Computed values

| Crystal | Space group | System | Theory | Remark | Result | experiment |
|---|---|---|---|---|---|---|
| Rb4SSe | No. 166 | - | r2SCAN+rVV10 | without LO-TO splitting | highest phonon wavenumber at q = 0 (without LO–TO splitting) 169 cm⁻¹ | - |
| intermetallic TaIr2Cu | No. 139 | - | DFT (r2SCAN) | - | atomic volume 14 A^3/atom | - |
| Mg2ZnO3 | P4/nmm | - | DFT (r2SCAN) | - | a 2.987 angstrom; lattice parameter c 12.69 angstrom; ρ_calc 4.754 g/cm3; mean NN distance 2.097 angstrom; smallest first-neighbour distance of magnesium 2.086 angstrom; maximum first-shell bond length around magnesium 2.112 angstrom | - |
| PbMg2SiP4 | No. 82 | - | rVV10 | - | CBM effective mass 0.35 m0 | - |
| In2HgTe2 (indium mercury telluride) | No. 11 | - | PET-OMat-S (machine-learned potential) | - | bulk modulus B 21 GPa | - |
| ScAlPAs | P-4m2 | - | DFT (PBEsol) | - | lowest optical-branch frequency at the BZ center (negative for an imaginary mode) 18.87 cm⁻¹ | - |
| KRhF6 (potassium rhodium fluoride) | No. 148 | - | PBEsol+SOC | - | net magnetic moment μ 0.2 μ_B/atom | - |
| YAgTe2 (yttrium silver telluride) | No. 10 | - | DFT (PBEsol) | - | E_form -0.9 eV per atom | - |
| monoclinic NbAlO4 | - | +2% biaxial strain in the (001) plane | DFT (PBEsol) | - | lowest optical-branch frequency at the BZ center (negative for an imaginary mode) 105.0 cm⁻¹; ε∞ (isotropic average) 4.219; direction-averaged n(0) 2.054 | - |
| intermetallic V2Ga | No. 139 | - | DFT (PBEsol) | - | elastic tensor component C13 115.2 GPa; elastic tensor component C33 264.8 GPa; elastic tensor component C44 119.2 GPa; Poisson's ratio (Voigt–Reuss–Hill average) 0.273; polycrystalline P-wave velocity 6.483 km s⁻¹; polycrystalline transverse sound velocity 3.624 km s⁻¹ | - |
| Be3CdS3Se | No. 25 | +3% uniaxial strain along [100], other dimensions held | HSE06+BSE | - | refractive index at 589 nm including excitonic effects 2.516 | - |
| Al4CO4 | No. 36 | -0.5% biaxial strain in the (001) plane | HISS | - | theoretical min. direct gap 6.022 eV | - |
| CaHf2Ir2 | I4/mmm | - | hybrid DFT (HSE06) | - | bulk modulus B 130 GPa | - |
| BaGe2F6 | No. 71 | - | hybrid DFT (HSE06) | - | theoretical energy band gap 4.6 eV | - |
| intermetallic Ti2MoAu | No. 123 | - | PET-MAD-S 1.6 (machine-learned potential) | - | modulus of rigidity (Hill average) 66.55 GPa; Hill Young's modulus EH 174.1 GPa; elastic tensor component C11 244.9 GPa; elastic tensor component C12 124.8 GPa; elastic tensor component C13 95.49 GPa; elastic tensor component C33 239.3 GPa | - |
| intermetallic Pt2Cu5Ni | No. 139 | -2% biaxial strain in the (100) plane | r2SCAN+SOC | doubtful: the average over energy may be far from the value at the Fermi level itself, and can even change the other way | N(E) within ~0.2 eV of EF 0.701 states/eV per atom | - |
| RaBa5As3I3 | No. 8 | - | hybrid DFT (HSE06) | - | ρ_calc 4.898 g/cm3; mean NN distance 3.374 angstrom; a 8.419 angstrom; lattice parameter b 14.58 angstrom; lattice parameter c 8.841 angstrom; conventional-cell β 108.5 deg | - |
| MgCd2Zn3S6 (magnesium cadmium zinc sulfide) | No. 156 | - | mBEEF | - | E_form -0.9 eV per atom | - |
| Ti2Pd2Ni2InAl | P-4m2 | - | DFT (PBEsol) | - | N(E) within ~0.2 eV of EF 0.793 states/eV per atom; modulus of rigidity (Hill average) 46.72 GPa; Hill Young's modulus EH 128.3 GPa; elastic tensor component C11 253.1 GPa; elastic tensor component C12 94.63 GPa; elastic tensor component C13 156.6 GPa | - |
| GeSb2Te4 | No. 160 | -1% biaxial strain in the (0001) plane | r2SCAN+rVV10 | without LO-TO splitting | highest phonon wavenumber at q = 0 (without LO–TO splitting) 191 cm⁻¹ | GeSb2Te4 (alloy, R-3m): highest zone-centre phonon = 172.5 cm⁻¹ (film, Raman scattering at 633 nm) |
| In4NSbAs2 | No. 6 | - | r2SCAN+D3(BJ)-ATM | - | N(E) within ~0.4 eV of EF 0.096 states/eV per atom; alloy formation enthalpy from the Pmm2 parent compounds In4NAs3 and In4NSb3 20.82 meV/atom | - |
| Y2ScAlS6 | R3 | - | DFT (PBEsol) | - | CBM effective mass 1.25 m0 | - |
| ZnHgSeTe | No. 160 | - | PET-OMat-S (machine-learned potential) | - | lowest optical-branch frequency at the BZ center (negative for an imaginary mode) 30.37 cm⁻¹; direction-averaged lattice contribution to the thermal conductivity at 300 K 0.661 W/(m·K); lattice thermal conductivity κ⊥ (normal to c) at 300 K 0.703 W/(m·K); lattice thermal conductivity parallel to c (300 K) 0.579 W/(m·K); directionally averaged lattice thermal conductivity at 300 K without isotope scattering 0.664 W/(m·K) | - |
| LiGaSnS4 (lithium gallium tin sulfide) | No. 82 | - | DFT (r2SCAN) | - | CBM effective mass 0.42 m0 | - |
| intermetallic Mo2Ag2Cu | No. 107 | +1.6% uniaxial strain along [001] | HISS | - | N(E) within ~0.2 eV of EF 0.585 states/eV per atom; ΔE vs. the undeformed cell 1.782 meV/atom; uniaxial stress σ (positive in tension) 1.752 GPa | - |
| Mg2SrTeO6 | No. 148 | at 2.5 GPa | DFT-LDA | - | atomic volume 12 A^3/atom | - |
| intermetallic ZrAuInSn | No. 47 | - | PET-OMat-S (machine-learned potential) | without LO-TO splitting | highest phonon wavenumber at q = 0 (without LO–TO splitting) 188 cm⁻¹ | - |
| intermetallic TaMo7 | No. 123 | - | hybrid DFT (HSE06) | - | bulk modulus B 279 GPa | - |
| KZn4P3 | R-3m | - | DFT-LDA | - | theoretical min. direct gap 0.438 eV | - |
| Na2SrPbCl6 (sodium strontium lead chloride) | No. 146 | +3.38% shear strain between [11-20] and [1-100] | DFT (r2SCAN) | - | mean NN distance 2.783 angstrom; smallest first-neighbour distance of strontium 2.884 angstrom; maximum first-shell bond length around strontium 2.936 angstrom | - |
| Ca2ScS3 (calcium scandium sulfide) | No. 164 | - | PBEsol+SOC | - | N(E) within ~0.2 eV of EF 0.280 states/eV per atom | - |
| Cd4SnSe5 (cadmium tin selenide) | No. 139 | +1% uniaxial strain along [110] | DFT-LDA | - | atomic volume 23 A^3/atom | - |